r2SCAN gives Ni3FePt4 (space group P4/mmm) a c13 of 182.6 GPa, a c33 of 304.1 GPa, a c44 of 124.8 GPa, a maximum atom-resolved spin moment of 3.304 μ_B, a Poisson's ratio (Voigt–Reuss–Hill average) of 0.315 and a longitudinal wave velocity of the polycrystalline aggregate of 4.774 km/s. PBEsol+DMFT predicts that VS2 (space group P4_2/mnm, No. 136) (applied [001]–[110] shear of +2.25%) has a largest long-lived d-shell local moment in the paramagnetic state of 0.463 μ_B, a maximum short-time (τ = 0) d-shell moment of 1.855 μ_B and a quasiparticle mass enhancement 1/Z of 1.412. rMS-RPBEl gives AlAu4U (space group F-43m, No. 216) a volume of 19.4 A^3/atom. PBEsol predicts that 2H-GaAgO2 (space group P6_3/mmc, No. 194) has a volume of 11.9 A^3/atom. Experiment gives GaAgO2 (Pna21) a volume of 13.59 Å³/atom (293 K, diffraction). PBEsol gives Rh6WNb (space group P-3m1, No. 164) a density of states within about 0.4 eV of the Fermi energy of 0.646 states/eV per atom. WC gives InPtMnTi (space group F-43m, No. 216) (remark: doubtful) a density of states within about 0.2 eV of the Fermi energy of 1.340 states/eV per atom, a mean Fermi speed of 2.209 10⁵ m/s, a spin polarization around the Fermi energy of -56.20 % and a maximum atom-resolved spin moment of 3.128 μ_B. MACE-MPA-0 (machine-learned potential) predicts that Ga4CaO7 (space group C2/c, No. 15) (uniaxial [100] strain of +0.8%) has a strain energy of 0.247 meV atom⁻¹ and a uniaxial stress σ (positive in tension) of 0.697 GPa. r2SCAN predicts that Sc4N2Se3 (space group C2/m, No. 12) has a volume of 19.2 A^3/atom. PBEsol predicts that Ni3AgCu2Au2 (space group R3m) has a volume of 13.1 A^3/atom. HSE06 predicts that AuIrTi4 (space group P4/mmm, No. 123) (remark: doubtful: it includes the strain energy of another functional's geometry) has a heat of formation of -0.61 eV per atom. PET-OMat-S (machine-learned potential) gives Hf2Co2Au (space group P4/mbm) a volume of 15.9 A^3/atom. OFR2 predicts that IrBa2O4 (space group I4/mmm, No. 139) (biaxially strained by +0.8% in the (100) plane) has a calculated bandgap of 0.00 eV. Experimentally, IrBa2O4 (I4/mmm) has a band gap of 0.11 eV (film, 295 K, optical absorption edge).